K2BaMo2O8 (space group R-3m) by MACE-MPA-0+D3(BJ) (machine-learned potential) → G<sub>VRH</sub> 13.81 GPa, polycrystalline Young's modulus (Hill) 36.68 GPa, stiffness matrix element C11 45.63 GPa, stiffness matrix element C12 24.61 GPa, stiffness matrix element C13 26.57 GPa, stiffness matrix element C33 84.85 GPa
InCa<sub>2</sub>SbO<sub>6</sub> (space group C2/m), -0.8% equibiaxial strain in (100) by DFT-PBEsol → volume 12.5 Å³ per atom
Zn<sub>2</sub>SrF<sub>6</sub> (space group C2/m) by MS0 (remark: doubtful: it includes the strain energy of another functional's geometry) → ΔE<sub>f</sub> -2.85 eV/atom
HfTiWPd (space group P4mm) by DFT (r2SCAN) → ab-plane electron-phonon resistivity at 300 K 15.49 uOhm cm, phonon-limited electrical resistivity ρ<sub>c</sub> at 300 K 26.88 uOhm cm, dimensionless electron–phonon coupling λ<sub>el</sub>-ph 0.383, electronic mean free path ℓ at 300 K 7.442 nm
TaTiGe (space group P4/nmm) by PET-OMAD-S (machine-learned potential) → stiffness matrix element C11 167.6 GPa, stiffness matrix element C12 179.1 GPa, stiffness matrix element C13 114.9 GPa, stiffness matrix element C33 284.2 GPa, stiffness matrix element C44 29.81 GPa
CuMoTiHf (space group P4mm) by hybrid DFT (HSE06) → theoretical band-gap energy 0.00 eV
CoRhTa (space group P6<sub>3</sub>/mmc) by DFT-PBEsol (remark: without LO-TO splitting) → maximum zone-center phonon frequency (no LO-TO splitting) 264 1/cm
Cu2HgGeS3Te (space group Cm) by HSE12s (remark: doubtful) → m<sub>h</sub>* (harmonic average over directions) 0.366 m_0
Cu<sub>4</sub>CaBaSi<sub>4</sub> (space group Cmmm), lattice parameters set to BaCaAu<sub>4</sub>Si<sub>4</sub> values by MACE-MPA-0 (machine-learned potential) → lowest q = 0 optical phonon frequency ν<sub>opt</sub> (minus sign if imaginary) 29.85 1/cm
Al<sub>3</sub>GaN<sub>3</sub>As (space group P3m1) by DFT (LDA) → volume 12.9 Å³ per atom
HgMgGe<sub>2</sub>P<sub>4</sub> (space group I-4) by PET-MAD-S 1.6+D3(BJ) (machine-learned potential) → ΔE<sub>f</sub> -0.20 eV/atom
Al<sub>2</sub>PAs (space group P3m1), -1.2% equibiaxial strain in (0001) by LDA+SOC → theoretical band-gap energy 1.44 eV
WTi<sub>2</sub>C<sub>2</sub> (space group Cm) by SevenNet-l3i5 (machine-learned potential) → volume 12.0 Å³ per atom
Ca2AuBi (space group Fm-3m) by DFT (r2SCAN) → G<sub>VRH</sub> 26.08 GPa, polycrystalline Young's modulus (Hill) 65.88 GPa, stiffness matrix element C11 100.2 GPa, stiffness matrix element C12 19.35 GPa, stiffness matrix element C44 19.31 GPa
ZrTaSn (space group P4/nmm) by DFT (r2SCAN) → ΔE<sub>f</sub> -0.39 eV/atom
RbPbSbCl6 (space group P312) by DFT-PBEsol → average electron effective mass 0.75 m_0
PtHf<sub>2</sub>SSe<sub>5</sub> (space group P3m1) by DFT-PBEsol (remark: doubtful: the gap is so narrow that the bands may be inverted) → average electron effective mass 0.46 m_0
GaAl<sub>2</sub>InAs<sub>2</sub>Sb<sub>2</sub> (space group Pm), +0.75% equibiaxial strain in (010) by PET-OMAD-S (machine-learned potential) → ΔE vs. the undeformed cell 0.978 meV atom⁻¹, average in-plane normal stress (+ tensile, − compressive) 0.773 GPa
Al<sub>3</sub>Cu<sub>6</sub>SrBa<sub>2</sub> (space group C2/m) by MACE-MPA-0 (machine-learned potential) → ΔE<sub>f</sub> -0.22 eV/atom
LuGeTe<sub>3</sub> (space group P-31m) by SevenNet-0+D3(BJ) (machine-learned potential) → ΔE<sub>f</sub> -0.70 eV/atom
Hg<sub>2</sub>Mg<sub>2</sub>SSe<sub>3</sub> (space group P3m1) by hybrid DFT (HSE06) → volume 27.0 Å³ per atom
ZrAs (space group P6<sub>3</sub>mc) by DFT (LDA) → theoretical band-gap energy 0.00 eV; vs experiment: ZrAs (P63/mmc): band gap = 0 eV (metallic, no gap)
Sr<sub>2</sub>SeH<sub>2</sub> (space group P-3m1) by RPA@r2SCAN → ΔE<sub>f</sub> -1.30 eV/atom
Ti<sub>6</sub>O (space group P-31m), uniaxial strain ∥ [11-20]: +2% by GFN1-xTB (tight binding) → lowest q = 0 optical phonon frequency ν<sub>opt</sub> (minus sign if imaginary) 158.0 1/cm